Calculated properties

[PET-OMat-S (machine-learned potential)] B2 PdMn, -1% biaxial strain in the (110) plane (remark: not the ground state): cell volume per atom = 15 Å³/atom; vs observed: unstrained PdMn (Pm-3m): volume 15.63 Å³/atom (diffraction)
[PBEsol] Cs2PbClI2Br3 (Fmm2): cell volume per atom = 38 Å³/atom
[r2SCAN] TaZrSi (P4/nmm, tetragonal): cell volume per atom = 18 Å³/atom
[PET-OMat-S (machine-learned potential)] Sr2Rh (Fm-3m): cell volume per atom = 33 Å³/atom
[PBEsol] PtBi2 (Fm-3m, cubic): cell volume per atom = 26 Å³/atom; vs observed: PtBi2 (Pa-3): volume 25.09 Å³/atom (diffraction)
[PBEsol] HfTi5C3N3 (P4mm): cell volume per atom = 10 Å³/atom
[BEEF-vdW] Zr6C (P-31m, trigonal): cell volume per atom = 21 Å³/atom
[r2SCAN+rVV10] Co2N (Pnnm, orthorhombic): cell volume per atom = 9 Å³/atom; vs observed: volume 9.52 Å³/atom (diffraction)
[PBEsol] Ba2GeSe4 (Ama2), -1.6% biaxial strain in the (001) plane: cell volume per atom = 31 Å³/atom; vs observed: unstrained Ba2GeSe4 (P21/m): volume 30.72 Å³/atom (diffraction)
[r2SCAN+rVV10] AgO2F6 (P-1), at 1 GPa: cell volume per atom = 12 Å³/atom
[LDA] CsSbCl6 (R-3, rhombohedral), +1.2% biaxial strain in the (0001) plane: cell volume per atom = 27 Å³/atom
[HSE06] RbBrCl2 (R-3m): cell volume per atom = 32 Å³/atom
[HSE06] ordered Hg0.4Cd0.6S0.4Te0.6 (Imm2, orthorhombic): cell volume per atom = 31 Å³/atom
[HISS] ordered In0.5Ga0.5As0.25P0.75 (Pm, monoclinic): cell volume per atom = 23 Å³/atom
[LDA] ordered Mg0.5Cd0.5O (R3m, rhombohedral): cell volume per atom = 14 Å³/atom
[PBEsol] Al3Ru2 (I4/mmm, tetragonal), +2% uniaxial strain along [100]: cell volume per atom = 14 Å³/atom
[LDA] BiRhZr (F-43m, cubic): cell volume per atom = 21 Å³/atom
[HSE06] NaGeH (P21/m): cell volume per atom = 18 Å³/atom
[SOGGA11] ordered Ge0.5Si0.5C (R3m, rhombohedral), +0.5% uniaxial strain along [0001]: cell volume per atom = 12 Å³/atom
[r2SCAN] KTlAu4Nb2S8 (Pm): cell volume per atom = 27 Å³/atom
[rev-vdW-DF2] NiTaGe2 (P4/mmm, tetragonal): cell volume per atom = 15 Å³/atom
[LDA] Al2Pt2LaMg (P-3m1, trigonal): cell volume per atom = 19 Å³/atom
[PET-OMat-S (machine-learned potential)] ordered Mg0.25Hg0.25Zn0.5Te (I-4, tetragonal): cell volume per atom = 32 Å³/atom
[SCAN] scheelite-type MoCaO4, +2% biaxial strain in the (001) plane: cell volume per atom = 13 Å³/atom; vs observed: unstrained MoCaO4 (I41/a): volume 12.99 Å³/atom (298 K, diffraction)
[LDA] Zr2MoAg (P4/mmm): cell volume per atom = 18 Å³/atom
[SOGGA] Al2Ga2N3P (Cm, monoclinic): cell volume per atom = 13 Å³/atom
[MACE-MPA-0 (machine-learned potential)] BAl3Sb4 (R3m, rhombohedral), at 0.5 GPa: cell volume per atom = 27 Å³/atom
[WC] SnTl2Se2O8 (R-3m): cell volume per atom = 16 Å³/atom
[optB88-vdW] Hg4Se3Te (Cm): cell volume per atom = 33 Å³/atom
[LDA] TlSiS3 (P-31m, trigonal), +1.5% biaxial strain in the (0001) plane: cell volume per atom = 22 Å³/atom
[r2SCAN+D3(BJ)-ATM] LaLuCu2O2S2 (P4mm): cell volume per atom = 16 Å³/atom
[HSE06+D3(BJ)] InGaO3 (Cmc21): cell volume per atom = 12 Å³/atom; vs observed: InGaO3 (P63/mmc): volume 11.42 Å³/atom (diffraction)